First-principles data

tetragonal HfTiNbN3 (I4mm)
functional: PET-OMat-S (machine-learned potential)
bulk modulus: 260 GPa

trigonal calcium nitride chloride (P-3m1)
functional: DFT-PBE
volume: 19.6 Å³ per atom

trigonal magnesium aluminium hydride (P-3m1)
functional: PBE+D3(BJ)
calculated band gap: 4.48 eV

Ta3CrSe8, two-dimensional crystal
functional: DFT (r2SCAN)
remark: doubtful: it includes the strain energy of another functional's geometry
formation energy: -0.80 eV per atom

gray arsenic (R-3m), two-dimensional crystal, 3-layer stack
functional: PET-OMat-S+D3(BJ) (machine-learned potential)
cleavage energy: 0.83 J/m²

tetragonal Ni2MnGa (I4/mmm)
functional: DFT-PBEsol
net magnetic moment: 1.01 μB per atom
expt.: Ni2MnGa (L21, Fm-3m): saturation moment per atom = 1.04 μB (spontaneous magnetisation at 4.2 or 5 K)

rutile TiO2 (P42/mnm), (110) surface, 12.9 Å film
functional: DFT-PBEsol
ionization potential: 7.38 eV
expt.: ionisation energy = 8.2 eV ((110) face)

Mg2Zn3S5 (R3m), In substituting for Mg (site 2 of 2), 1 in 8
functional: PBE0
remark: doubtful
calculated widest gap near the Fermi level: 2.551 eV
net spin moment of the cell: 0.500 μB
largest spin moment on one atom: 0.100 μB

VMoCo2Si2 (Pmn21), (100) surface, 7.1 Å film
functional: DFT-PBEsol
mean distance to the nearest neighbour: 2.309 Å
distance between the film's outermost nuclei: 5.668 Å
shortest distance between two atoms: 2.179 Å

rhombohedral ScGaAl2O6 (R3)
functional: DFT-PBEsol
volume: 9.5 Å³ per atom

(001) tetragonal Ti3CN2 surface (I4/mmm), film thickness 12.7 Å
functional: DFT-PBEsol
density of states within about 0.2 eV of the Fermi level: 0.356 states/eV per atom

(100) tetragonal ordered HgSe0.8Te0.2 surface (I-4m2), film thickness 4.4 Å
functional: DFT (r2SCAN)
mean distance to the nearest neighbour: 2.616 Å
distance between the film's outermost nuclei: 3.054 Å
shortest distance between two atoms: 2.590 Å